Formula	Symmetry	System	experiment	Functional	Remark	Result
MoIr3	P63/mmc	+1.2% biaxial strain in the (11-20) plane	-	DFT (PBEsol)	-	lowest optical phonon at the zone centre (negative if imaginary) 101.8 cm⁻¹
ordered AlSi₀.₂₅Ge₀.₇₅P	Cm, #8	-	-	MVS	-	calculated band gap 1.25 eV
MgTiN₂	Pmmn, #59	-	-	DFT-LDA	doubtful	mean electron mass 0.32 electron masses
InScGaY₂N₅	Cm, #8	-	-	HSE06 hybrid DFT	-	calculated smallest direct gap 3.019 eV
MoSSe	Cm, #8	-	MoSSe (P3m1): highest zone-centre phonon 442 cm⁻¹ (film, 1 layer, 10 K, Raman)	r²SCAN+D3(BJ)	without LO-TO splitting	top optical phonon 440 cm⁻¹
Co₂NiAl	P4/mmm, #123	-	-	PET-OMat-S (machine-learned potential)	-	lowest optical phonon at the zone centre (negative if imaginary) 171.4 cm⁻¹
K₂SCl₄	I4/mmm, #139	-	-	LDA (VWN)	-	calculated band gap 2.15 eV
CsRb2NbSe3Te	Cm	+1% uniaxial strain along [010]	-	DFT (PBEsol)	-	energy relative to the unstrained cell 0.162 meV/atom; uniaxial stress, positive in tension 0.134 GPa
In4BAs5	I-4	-	-	HSE06 hybrid DFT	-	energy of formation -0.23 eV per atom
stannite Zn₂CuInS₄	-	-	-	PET-OMat-S (machine-learned potential)	-	energy of formation -0.65 eV per atom
PdGaSn	F4̄3m, #216	constrained to the PdAlSn lattice	-	PET-OMAD-S (machine-learned potential)	without LO-TO splitting	top optical phonon 172 cm⁻¹
Cu₄As	I4/m, #87	-2.4% [110] uniaxial strain	-	DFT (PBEsol)	-	density of states within about 0.2 eV of the Fermi level 0.292 states/eV per atom; energy relative to the unstrained cell 2.146 meV/atom; uniaxial stress, positive in tension -2.293 GPa
YCuSe₂	P3m1, #156	-	-	M11	-	calculated band gap 6.66 eV
Cs₂MoOF₅	I4mm, #107	-	-	PET-OMat-S+D3(BJ) (machine-learned potential)	-	elastic constant C44 4.43 GPa; Poisson's ratio (Hill average) 0.357; longitudinal speed of sound in a polycrystal 2.281 km/s; transverse speed of sound in a polycrystal 1.074 km/s; elastic Debye temperature 129.0 K
ordered Cs₀.₅Rb₀.₅LaO₂	P6̄m2, #187	-	-	r2SCAN meta-GGA	-	energy of formation -2.82 eV per atom
Ti₂TaWN₄	I4/mmm, #139	-	-	DFT (PBEsol)	-	elastic constant C33 767.3 GPa; elastic constant C44 101.3 GPa; Poisson's ratio (Hill average) 0.297; longitudinal speed of sound in a polycrystal 7.105 km/s; transverse speed of sound in a polycrystal 3.819 km/s; elastic Debye temperature 593.8 K
cubic cadmium selenide	F4̄3m, #216	-3% [111] uniaxial strain	unstrained CdSe (sphalerite, F-43m): band gap 1.7 eV (300 K, direct)	rMGGAC	-	calculated smallest direct gap 1.735 eV
LaNiB₂	Amm2, #38	-	-	r2SCAN meta-GGA	-	transverse speed of sound in a polycrystal 2.936 km/s; elastic Debye temperature 392.5 K
Ba4Pt	Pm-3m	-	-	DFT (PBEsol)	without LO-TO splitting	top optical phonon 98 cm⁻¹
LaInCu₂O₄	P3̄m1, #164	-	-	HSE06 hybrid DFT	-	volume 16.1 Å³ per atom
CaIrSn	P4/nmm, #129	-	-	MACE-MPA-0 (machine-learned potential)	-	lowest optical phonon at the zone centre (negative if imaginary) 72.93 cm⁻¹
FeIr₇	Fm3̄m, #225	at 15 GPa	-	r2SCAN meta-GGA	not the ground state	density of states within about 0.2 eV of the Fermi level 0.686 states/eV per atom; spin polarisation near the Fermi level 0.92 %; largest spin moment on one atom 3.438 μB
MgYCu2Si2	P-3m1	-	-	r2SCAN meta-GGA	-	resistivity times mean free path, ρλ (along c) 11.95 10⁻¹⁶ Ω m²
KSc₂BiO₆	R3, #146	at 8 GPa	-	r2SCAN meta-GGA	-	lattice constant a 5.511 Å; lattice constant c 14.54 Å; density 5.652 g/cm³; mean distance to the nearest neighbour 2.088 Å; mean distance from the K site to its 6 nearest neighbours 2.634 Å
KTlPb₂Cl₆	R3, #146	(101̄0) in-plane biaxial strain of +1%	-	r2SCAN meta-GGA	without LO-TO splitting	top optical phonon 235 cm⁻¹
BaP₂	I4₁/amd, #141	-	-	HSE06 hybrid DFT	-	energy of formation -0.75 eV per atom
Pb₄SnSe₃Te₂	R3m, #160	-	-	r2SCAN meta-GGA	-	lowest optical phonon at the zone centre (negative if imaginary) -37.95 cm⁻¹
molybdenum monoarsenide	P6̄m2, #187	-1% [0001] uniaxial strain	-	r2SCAN meta-GGA	-	resistivity times mean free path, ρλ (in the basal plane) 14.18 10⁻¹⁶ Ω m²; resistivity times mean free path, ρλ (along c) 10.52 10⁻¹⁶ Ω m²; energy relative to the unstrained cell 1.620 meV/atom; uniaxial stress, positive in tension -3.245 GPa
AgZrZnSn	Pmmm, #47	-	-	PET-MAD-S 1.6 (machine-learned potential)	-	lowest optical phonon at the zone centre (negative if imaginary) 88.90 cm⁻¹
Sc5InN6	P2/m	-	-	r2SCAN meta-GGA	-	energy of formation -1.80 eV per atom
ordered Mg₀.₅Hg₀.₅O	C2/c, #15	-	-	DFT (PBEsol)	-	lattice constant a 12.47 Å; lattice constant b 3.140 Å; lattice constant c 5.714 Å; density 8.184 g/cm³; mean distance to the nearest neighbour 2.037 Å; β of the conventional cell 111.2 °
TaNb2MoP4	P3m1	-	-	DFT (PBEsol)	-	resistivity at 300 K 26.1 μΩ cm